We ran r2SCAN on Ca2SnO4 in Imma and found that its pressure derivative of the band gap is 32.1 meV/GPa, its theoretical hydrostatic deformation potential of the gap (dE_g/dlnV) is -3.66 eV, its theoretical volume deformation potential of the minimum direct band gap is -3.90 eV and its modulus of hydrostatic compression is 114 GPa. When Ca2SnO4 (orthorhombic Pb2PtO4-type, Pbam) is measured, the bulk modulus is 125 GPa (300 K, high-pressure synchrotron powder XRD).